Simulation summary

* BeIn2GeN4 in I-42m: hybrid DFT (HSE06) unit-cell parameter a 4.548 Å, cell parameter along the c axis 9.374 Å, crystal density 6.291 g cm⁻³, mean nearest-neighbour distance 1.924 Å, average distance from Ge to its 4 nearest neighbors 1.891 Å
* NiNbGe in Pnma: DFT (r2SCAN) unit-cell parameter a 6.297 Å, lattice parameter b 3.755 Å, cell parameter along the c axis 7.173 Å, crystal density 8.782 g cm⁻³, mean nearest-neighbour distance 2.448 Å, shortest interatomic distance 2.332 Å
* WCa$_3$O$_6$ in R-3, Ta replacing W (Ta$_{W}$) (site 1 of 2), 1 out of 4: DFT (r2SCAN) unit-cell parameter a 9.388 Å, cell parameter along the c axis 11.01 Å, avg. dopant–NN distance (6 neighbors) 1.988 Å, ΔV/V (per-atom volumes) 0.978 %
* HgNaCsTe$_2$ in C2/m, As replacing Te (As$_{Te}$), 1 out of 12: hybrid DFT (HSE06) unit-cell parameter a 7.190 Å, lattice parameter b 16.32 Å, cell parameter along the c axis 6.996 Å, mean distance between the dopant and the closest atom 2.483 Å, ΔV/V (per-atom volumes) -0.690 %
* Al4B3P3As4 in R3m: DFT (r2SCAN) unit-cell parameter a 3.674 Å, cell parameter along the c axis 64.67 Å
* Cs2SrCdAs2 in P-4m2: hybrid DFT (HSE06) unit-cell parameter a 5.022 Å, cell parameter along the c axis 8.607 Å
* RhNb$_3$ in Fm-3m: DFT (r2SCAN) unit-cell parameter a 6.442 Å
* MoSrF$_6$ in Fm-3m, Cl replacing F (Cl$_{F}$), 1 out of 24: DFT (PBEsol) unit-cell parameter a 8.655 Å, mean distance between the dopant and the closest atom 2.365 Å, ΔV/V (per-atom volumes) -1.390 %
* GeAs$_2$Te$_4$ in R-3m: r2SCAN+rVV10 unit-cell parameter a 4.086 Å, cell parameter along the c axis 40.27 Å, crystal density 6.272 g cm⁻³, mean nearest-neighbour distance 2.872 Å, average layer-to-layer distance 13.42 Å [measured: a = 4.083, c = 40.38 Å (trigonal), density = 6.26 g/cm³ (trigonal, X-ray density)]
* HfPd4Zn5 in P4/mmm: DFT (r2SCAN) unit-cell parameter a 3.096 Å, cell parameter along the c axis 15.30 Å, crystal density 10.54 g cm⁻³, mean nearest-neighbour distance 2.646 Å, shortest interatomic distance 2.611 Å
* Fe5Si in Cmmm: DFT (PBEsol) unit-cell parameter a 2.787 Å, lattice parameter b 11.79 Å, cell parameter along the c axis 3.883 Å
* YCu2O4 in C2/c, Cd substituting for Cu, 1 in 8: DFT (r2SCAN) unit-cell parameter a 7.806 Å, lattice parameter b 9.625 Å, cell parameter along the c axis 5.622 Å, avg. dopant–NN distance (4 neighbors) 2.188 Å, ΔV/V (per-atom volumes) 2.840 %
* Co$_2$TaTi in P4/mmm: DFT (r2SCAN) unit-cell parameter a 2.828 Å, cell parameter along the c axis 6.620 Å, crystal density 10.87 g cm⁻³, mean nearest-neighbour distance 2.537 Å, shortest interatomic distance 2.473 Å
* hcp Ag: DFT (r2SCAN) unit-cell parameter a 2.910 Å, cell parameter along the c axis 4.737 Å, crystal density 10.31 g cm⁻³, mean nearest-neighbour distance 2.904 Å, average distance from Ag to its 12 nearest neighbors 2.907 Å [measured: a = 2.93, c = 4.79 Å (diffraction); Ag (Fm-3m): density = 10.5 g/cm³ (pure)]
* Ga$_2$CuBa$_8$ in C2/m: DFT (r2SCAN) unit-cell parameter a 21.16 Å, lattice parameter b 5.712 Å, cell parameter along the c axis 8.052 Å, conventional unit-cell parameter β 104.6 degrees
* GaYSr in P4/nmm: DFT (r2SCAN) unit-cell parameter a 5.141 Å, cell parameter along the c axis 7.391 Å
* MgSbSe$_2$Br, (110) slab, approximately 11 Å thick, indexed in the unit cell of the ordered structure: DFT (PBEsol) unit-cell parameter a 6.789 Å, lattice parameter b 9.929 Å, mean nearest-neighbour distance 2.589 Å, height difference Δz between the highest and lowest atoms 10.60 Å
* Ga$_2$Ca$_3$Ge$_4$ in C2/m, Al replacing Ge (Al$_{Ge}$) (next to 1 Ga and 2 Ge), 1 out of 12: DFT (r2SCAN) unit-cell parameter a 11.91 Å, lattice parameter b 4.082 Å, cell parameter along the c axis 8.743 Å, avg. dopant–NN distance (3 neighbors) 2.536 Å, ΔV/V (per-atom volumes) 0.367 %
* Rh$_7$ScCa$_2$P$_3$ in I-4m2: DFT (r2SCAN) unit-cell parameter a 4.000 Å, cell parameter along the c axis 26.21 Å
* rhombohedral LaAlO3 in R-3c, Ni substituting for Al, 7.14% Ni: DFT (r2SCAN) unit-cell parameter a 5.376 Å, cell parameter along the c axis 13.12 Å, avg. dopant–NN distance (6 neighbors) 1.941 Å, ΔV/V (per-atom volumes) 0.349 %
* PdAgF4 in P21/c: DFT (r2SCAN) unit-cell parameter a 5.863 Å, lattice parameter b 5.217 Å, cell parameter along the c axis 5.846 Å
* BiYO$_2$I$_2$, free-standing 2D crystal: DFT (r2SCAN) unit-cell parameter a 3.970 Å, height difference Δz between the highest and lowest atoms 6.084 Å
* FeCrLaP$_2$ in I-4m2, vanadium replacing Cr, 1 out of 5: DFT (PBEsol) unit-cell parameter a 3.776 Å, cell parameter along the c axis 11.30 Å, avg. dopant–NN distance (4 neighbors) 2.286 Å, ΔV/V (per-atom volumes) 0.515 %
* AgOF in C2/m: DFT (r2SCAN) unit-cell parameter a 4.808 Å, lattice parameter b 4.802 Å, cell parameter along the c axis 7.603 Å, crystal density 5.514 g cm⁻³, mean nearest-neighbour distance 1.893 Å, conventional unit-cell parameter β 101.3 degrees